Within r2SCAN+rVV10, Na₂Ca₂N (P3̄m1, no. 164) is found to have a bulk modulus of 21 GPa.

Within PBEsol, with the gap widened to HSE06's, CuAu-ordered CuAlSe2 (P-4m2) (carriers: electrons) is found to have an electronic permittivity with the gap widened to HSE06's of 6.6 and a static permittivity with the gap widened to HSE06's of 8.5.

the Na₃CuSn₂Ge₂ (010) surface (Pmmn, no. 59) was studied in r²SCAN, where its surface energy equals 0.31 J/m2.

the GaGeCN (101̄1) surface (R3m, no. 160) was studied in r²SCAN (remark: may be polar), where its surface energy equals 2.54 J/m2.

Ag₄Mn₃O₈ (P4₁2₁2, no. 92) (temperature: 300, mass of: Ag, mass: 9.0) was studied in Boltzmann equation in r2SCAN+U, with Ag's mass set to 9 (remark: without scattering by spins), where its mean lattice thermal conductivity at 300 K by the Boltzmann equation in r2SCAN+U, with one element's mass changed equals 2.65 W/(m K), its lattice thermal conductivity in its best direction at 300 K by the Boltzmann equation in r2SCAN+U, with one element's mass changed equals 2.79 W/(m K), its lattice thermal conductivity in its worst direction at 300 K by the Boltzmann equation in r2SCAN+U, with one element's mass changed equals 2.36 W/(m K), its ratio of the best direction's lattice thermal conductivity to the worst's at 300 K by the Boltzmann equation in r2SCAN+U, with one element's mass changed equals 1.18, its mean lattice thermal conductivity with one isotope of each element at 300 K by the Boltzmann equation in r2SCAN+U, with one element's mass changed equals 2.65 W/(m K) and its lattice thermal conductivity along a at 300 K by the Boltzmann equation in r2SCAN+U, with one element's mass changed equals 2.79 W/(m K).

Na₂LiCa₃Mg₃Sb₂AsTe₃ (P31m, no. 157) was studied in r²SCAN, where its density equals 3.73 g/cm³, its energy above competing phases equals 70 meV/atom and its cohesive energy equals 3.14 eV/atom.

rocksalt HfN (Fm3̄m, no. 225) was studied in GGA-PBEsol, where its phonon-limited resistivity at 300 K along the best direction equals 11.00 μΩ cm, its ratio of the highest to the lowest resistivity by direction equals 1.00, its phonon-limited resistivity at 77 K by Ziman's formula equals 1.39 μΩ cm, its rise of the phonon-limited resistivity with temperature at 300 K equals 0.416 % per K, its Drude lifetime of the electrons at 300 K equals 5.1 fs and its plasma energy in PBEsol equals 9.32 eV. As measured, HfN (Fm-3m) has a plasma energy of 8.09 eV (film, 295 K, Drude-Lorentz fit to published optical spectra).

Nb₄RuGe₃ (I4/mcm, no. 140) was studied in r²SCAN, where its bulk modulus equals 199 GPa.

Within r2SCAN+rVV10, YBi₃Te₆ (R3̄m, no. 166) is found to have a net moment of 0.00 μB/atom.

The (100) surface of Ba2Pb (C2/m) was studied in r²SCAN (remark: perhaps lowered by a distortion), where its surface energy equals 0.50 J/m2.

MgHf2CoNi2Sb3 (I-4m2) was studied in Meep, on r2SCAN with the gap of HSE06, where its wire-grid extinction ratio at 365 nm equals 51.6 dB and its wire-grid transmittance at 365 nm equals 60 %.

Within Meep, on r2SCAN with the gap of HSE06, post-titanite CaGe₂O₅ is found to have a wire-grid extinction ratio at 193 nm of 5.7 dB and a wire-grid transmittance at 193 nm of 69 %.

CsSi3As3 (Pmn21) was studied in HSE, where its calculated least direct gap equals 1.30 eV.

Be₂ScTaO₆ (R3̄, no. 148) was studied in r²SCAN, where its shear modulus equals 108 GPa and its Young's modulus equals 275 GPa.

Within r²SCAN, scheelite-type BaMoO4 (I41/a) is found to have a shear modulus of 26 GPa and a Young's modulus of 68 GPa.

Cu₂GeO₃ (C2/c, no. 15) was studied in HSE, where its volume equals 12.3 Å³/atom.

Rb₂(SeH)I (R3m, no. 160) was studied in r2SCAN+rVV10, where its energy of formation equals -1.18 eV/atom.

The (010) surface of Ba2MoO5 (Pna21) was studied in r²SCAN, where its surface energy equals 0.48 J/m2.

Within HSE, LiAsP₂O₇ (C2, no. 5) is found to have a calculated least direct gap of 5.52 eV and a calculated band gap with spin-orbit coupling of 5.36 eV.

Ba₃Al₂Bi₄ (C2/c, no. 15) (temperature: 300) was studied in r²SCAN, where its lattice thermal conductivity along c at 300 K by the Boltzmann equation in r2SCAN equals 0.53 W/(m K).

CdGa₂O₄ (R3m, no. 160) (temperature: 300) was studied in Boltzmann equation in PET-MAD, on a structure that the potential relaxed and DFT didn't, where its share of the lattice thermal conductivity that is tunnelling between modes at 300 K by the Boltzmann equation in a learned potential equals 28.00 %, its share of the heat-carrying phonons' scattering that is by four-phonon collisions at 300 K by the Boltzmann equation in a learned potential equals 13.0 %, its free path beyond which half of the heat is carried at 300 K by the Boltzmann equation in a learned potential equals 4.9 nm, its lattice thermal conductivity along a at 300 K by the Boltzmann equation in a learned potential equals 1.81 W/(m K), its lattice thermal conductivity along b at 300 K by the Boltzmann equation in a learned potential equals 1.81 W/(m K) and its lattice thermal conductivity along c at 300 K by the Boltzmann equation in a learned potential equals 2.22 W/(m K).

Tl₄TiO₃S (P2₁/m, no. 11) was studied in r2SCAN+rVV10, where its volume equals 22.9 Å³/atom.

RuRh₃Be₁₆Al₄ (R3m, no. 160) was studied in r²SCAN, where its phonon-limited resistivity at 300 K along the best direction in r2SCAN equals 19.46 μΩ cm, its ratio of the highest to the lowest resistivity by direction in r2SCAN equals 1.12, its phonon-limited resistivity at 77 K by Ziman's formula in r2SCAN equals 0.92 μΩ cm, its rise of the phonon-limited resistivity with temperature at 300 K equals 0.530 % per K, its Drude lifetime of the electrons at 300 K in r2SCAN equals 34.2 fs and its plasma energy in r2SCAN equals 2.66 eV.

Within DD-RSH-CAM with spin-orbit coupling, chalcopyrite ZnGeAs₂ is found to have a calculated excess of the least direct gap over the band gap by DD-RSH-CAM of 0.00 eV.